Calculated properties

[SCAN+rVV10] LiICl2 (space group P63/mmc): formation energy from the elements = -1.23 eV atom⁻¹
[HSE06] Tl2ZrCl4IBr (space group Cm), +4.5% biaxial strain in the (001) plane: calculated Eg = 3.41 eV
[PBEsol] C1 In1 Ti1 V1 (space group P-3m1): lowest q = 0 optical phonon frequency ν_opt (minus sign if imaginary) = 67.87 cm^-1, phonon-limited in-plane resistivity ρab at 300 K = 25.83 micro-ohm cm, phonon-limited resistivity along the c axis at 300 K = 60.72 micro-ohm cm, λe-ph = 0.356, conduction-electron mean free path at 300 K = 10.61 nm
[r2SCAN] Ca1 Mg5 P4 (space group P-3m1), (0001) biaxial strain, ε = +2.4%: average volume per atom = 21.2 Å3/atom
[revM06] Al3 As2 Ga1 P2 (space group Amm2), at 2 GPa: calculated Eg = 3.21 eV
[r2SCAN] Cd1 Pb1 Se2 (space group Pmc21): lowest q = 0 optical phonon frequency ν_opt (minus sign if imaginary) = 13.96 cm^-1
[LDA] CrB-type ScSi (space group Cmcm), at 2.5 GPa: average volume per atom = 16.8 Å3/atom
[r2SCAN] Cu4 K3 O4 Rb1 (space group Imm2): formation energy from the elements = -1.06 eV atom⁻¹
[LAK] KCl2F (space group P4/mmm) (remark: doubtful): hole effective mass mh* harmonically averaged over directions = 2.066 m0
[r2SCAN] Ag3 S3 Ta1 Te1 (space group R3m): me* = 1.23 m0
[r2SCAN] O11 P4 Pd2 S1 (space group P2): static dielectric constant = 5.1
[HSE12s] Pd1 Si1 Sn2 Sr1 (space group I4mm): average volume per atom = 23.3 Å3/atom
[HSE06] Pt4 Ta3 V1 (space group I4/mmm): calculated Eg = 0.00 eV
[r2SCAN+D3(BJ)-ATM] Ga2Si2S3O3 (space group P1): me* = 0.64 m0
[PBEsol] Ag1 O1 Te1 (space group P1), (001) biaxial strain, ε = -1%: E(ε) − E(0) = 0.494 meV/atom, ⟨σ∥⟩ (tension positive) = -0.424 GPa
[HSE06+D3(BJ)] Se1 V2 (space group P4/nmm): formation energy from the elements = -0.55 eV atom⁻¹
[LDA] Hg3 Te5 Zn2 (space group I-4m2): G_VRH = 18.02 GPa, VRH Young's modulus = 48.20 GPa, single-crystal elastic constant C11 = 77.83 GPa, single-crystal elastic constant C12 = 28.30 GPa, single-crystal elastic constant C13 = 41.94 GPa, single-crystal elastic constant C33 = 63.82 GPa
[LDA] Pt2 S2 Se4 Ti1 (space group P3m1), at 4 GPa: electronic density of states near the Fermi level (within about 0.2 eV) = 0.289 states/eV per atom
[HSEsol] BeZn3S4 (space group P-43m), +0.8% uniaxial strain along [001]: calculated minimum vertical band gap = 3.857 eV
[HSE06] BeZn4S4Te (space group R3m), -2.4% uniaxial strain along [11-20]: cell length a = 3.866 Å, unit-cell edge length c = 47.77 Å, density = 4.314 g/cc, mean nearest-neighbor separation = 2.299 Å, minimum first-shell distance around Be = 2.081 Å, distance from beryllium to the furthest atom in its first coordination sphere = 2.354 Å
[r2SCAN+D3(BJ)] 3R-NbS2 (space group R3m), +1% biaxial strain in the (0001) plane, other dimensions held: mean nearest-neighbor separation = 2.481 Å, minimum first-shell distance around Nb = 2.479 Å, distance from niobium to the furthest atom in its first coordination sphere = 2.483 Å
[r2SCAN] Pt3 Si1 (space group Pm-3m): electronic density of states near the Fermi level (within about 0.2 eV) = 0.348 states/eV per atom, average Fermi velocity = 3.425 10⁵ m/s, ħω_p (directional average) = 2.851 eV, product of resistivity and electron mean free path, averaged over directions = 23.29 10⁻¹⁶ Ω m²
[AM05] rhombohedral BaTiO3, at 5 GPa: average volume per atom = 12.4 Å3/atom; vs experimental value: BaTiO3 (R3m) at ambient pressure: volume = 12.84 Å³/atom (diffraction)
[LDA] chalcopyrite CdGeP2 (space group I-42d), (001) biaxial strain, ε = -0.5%: E(ε) − E(0) = 0.409 meV/atom, ⟨σ∥⟩ (tension positive) = -0.538 GPa